Simulation summary

Q: What does hybrid DFT (HSE06) give for InAl5As4Sb2 (space group P3m1)?
A: The calculated gap between filled and empty levels is 0.249 eV.

Q: What does PET-OMat-S (machine-learned potential) give for La$_6$AgGa (space group I4/mmm)?
A: The shear modulus (Hill average) is 17.27 GPa, the Young's modulus (Hill average) is 43.69 GPa, the elastic constant C11 is 55.75 GPa, the elastic constant C12 is 18.30 GPa, the elastic constant C13 is 25.19 GPa and the elastic constant C33 is 34.73 GPa.

Q: What does DFT (PBEsol) give for a (100) slab of BaPdSi$_3$ (space group I4mm) (6.6 Å film)?
A: The surface energy is 1.0 J/m2.

Task: estimate the DFT (LDA) result for the (11-20) surface of CrMo3C2N2 (space group P3m1) (7.0 Å film) (remark: doubtful).
Answer: work function 4.5 eV

Task: estimate the sX-LDA result for a freestanding sheet of PbZnTe$_2$ (space group R3m) (3 layers).
Answer: calculated band gap 1.1 eV

Q: What does DFT (r2SCAN) give for a (010) slab of Au$_9$Sn (space group C2/m) (8.3 Å film)?
A: The density of states within about 0.2 eV of the Fermi level is 0.322 states/eV per atom.

Q: What does DFT (PBEsol) give for Ti$_2$Cu$_2$Al$_{11}$Ga (space group C2/m) (middle pair)?
A: The density of states within about 0.4 eV of the Fermi level is 0.365 states/eV per atom.

Task: estimate the r2SCAN+rVV10 result for $\mathrm{Sn_{B}}$ (6-fold site) in alpha-B (1 in 48).
Answer: substitution energy 7.8 eV

Q: What does v2-sregTM give for neutral $\mathrm{v_{Cu}}$ (next to 6 Cu and 6 Pt) in Pt$_2$Cu$_3$ (space group P4$_2$/m) (40-atom cell)?
A: The density of states within about 0.4 eV of the Fermi level is 0.659 states/eV per atom.

Task: estimate the PET-OMAD-S (machine-learned potential) result for Zr$_2$AlSi$_2$ (space group C2/c).
Answer: bulk modulus 124 GPa

Q: What does DFT (r2SCAN) give for a (11$\bar{2}$0) slab of BaIrSbO$_6$ (space group P312) (10.6 Å film)?
A: The largest spin moment on one atom is 0.558 μB.

Task: estimate the PET-MAD-S 1.6 (machine-learned potential) result for a (11$\bar{2}$0) slab of MgZn$_3$SSe$_3$ (space group P3m1) (4.0 Å film).
Answer: surface energy 0.4 J/m2

Task: estimate the DFT (LDA) result for $\mathrm{Ag_{Zn}}$ (site 1 of 4) in Hg$_3$Zn$_4$Te$_7$ (space group Cm) (1 in 12) (remark: doubtful: it includes the strain energy of another functional's geometry).
Answer: substitution energy 1.0 eV

Task: estimate the PET-OMat-S (machine-learned potential) result for a neutral potassium vacancy defect (site 1 of 2) in K₂NaSbCl₆ (space group R3, #146) (30-atom cell, μ_i = μ_i(pure element)).
Answer: formation energy 4.0 eV

Q: What does DFT (PBEsol) give for $\mathrm{K_{Zr}}$ in reidite (ZrSiO$_4$) (1 in 4)?
A: The calculated widest gap near the Fermi level is 3.740 eV and the calculated gap between filled and empty levels is 0.000 eV.
Experiment gives undoped ZrSiO4 (I41/amd) a band gap of 7.1 eV (estimate from synchrotron-excited luminescence spectra).

Task: estimate the vdW-DF3-opt1 result for $\mathrm{Pb_{In}}$ (site 3 of 3) in Ba$_2$Ag$_3$In$_4$Ga (space group C222) (1 in 12).
Answer: density of states within about 0.4 eV of the Fermi level 0.554 states/eV per atom

Task: estimate the PET-MAD-S 1.6 (machine-learned potential) result for HfZrTi2Pd4Cu4Al4 (space group I-42m).
Answer: energy of mixing from HfTiPd2Cu2Al2 and ZrTiPd2Cu2Al2 in the P-4m2 structure 0.291 meV/atom

Q: What does hybrid DFT (HSE06) give for $\mathrm{Au_{Ge}}$ in orthorhombic CuGeO$_3$ (space group Pmma) (1 in 6) (remark: not the ground state; doubtful)?
A: The largest spin moment on one atom is 0.749 μB.

Q: What does hybrid DFT (HSE06) give for neutral $\mathrm{Pd_{Al}}$ in RhPdNiAl (space group F$\bar{4}$3m) (32-atom cell) (remark: doubtful: the run may have ended in a false, metastable or unconverged electronic or spin state)?
A: The density of states within about 0.4 eV of the Fermi level is 0.315 states/eV per atom, the spin polarisation near the Fermi level is -45.40 %, the net spin moment of the cell is 13.28 μB and the largest spin moment on one atom is 1.403 μB.

Task: estimate the PET-OMat-S (machine-learned potential) result for Mg$_3$Ni$_2$In$_2$ (space group R$\bar{3}$m).
Answer: bulk modulus 66 GPa

Task: estimate the OFR2 result for neutral $\mathrm{Hf_{i}}$ in Hf$_6$PdAs$_2$ (space group P31m) (27-atom cell, from the pure elements) (remark: doubtful: it includes the strain energy of another functional's geometry).
Answer: formation energy 3.5 eV

Q: What does PET-MAD-S 1.6 (machine-learned potential) give for SrSn5 (space group Immm)?
A: The lowest optical phonon at the zone centre (negative if imaginary) is 39.95 cm⁻¹.

Q: What does DFT (LDA) give for a (11$\bar{2}$0) slab of PtPd (space group P$\bar{6}$m2) (6.8 Å film)?
A: The work function is 5.2 eV.

Task: estimate the rev-vdW-DF2 result for a freestanding sheet of TlCdFBr$_2$ (space group P2$_1$/m) (1 layer).
Answer: electron affinity 3.6 eV

Task: estimate the hybrid DFT (HSE06) result for Ca$_2$AgIn$_8$ (space group P4/mmm).
Answer: density of states within about 0.4 eV of the Fermi level 0.374 states/eV per atom

Q: What does hybrid DFT (HSE06) give for the (100) surface of CaCuP2 (space group Cmcm) (10.2 Å film)?
A: The density of states within about 0.2 eV of the Fermi level is 0.258 states/eV per atom.

Q: What does DFT (PBEsol) give for neutral $\mathrm{v_{Se}}$ (6-fold site) in MgY$_3$Sc$_3$Se$_8$ (space group R$\bar{3}$m) (30-atom cell, from the pure elements)?
A: The formation energy is 3.9 eV.

Q: What does HISS give for a (110) slab of cubic MgO$_2$ (5.1 Å film)?
A: The electron affinity is 1.8 eV.

Task: estimate the r2SCAN+SOC result for MgAgCu$_2$ (space group I4/mmm).
Answer: volume 14 Å³/atom

Q: What does hybrid DFT (HSE06) give for a (100) slab of Ni$_7$GaAs$_2$ (space group I4/mmm) (3.6 Å film) (remark: doubtful: the cells may differ in a second way, such as a distortion that only some of them made, so their differences needn't come from the stated change)?
A: The work function is 4.6 eV.

Q: What does hybrid DFT (HSE06) give for a (010) slab of YMoN$_3$ (space group P2$_1$/m) (3.6 Å film)?
A: The calculated band gap is 2.5 eV.

Task: estimate the DFT (r2SCAN) result for HfZr$_6$N$_7$ (space group C2/m).
Answer: lattice constant a 10.74 Å, lattice constant b 3.237 Å and lattice constant c 9.706 Å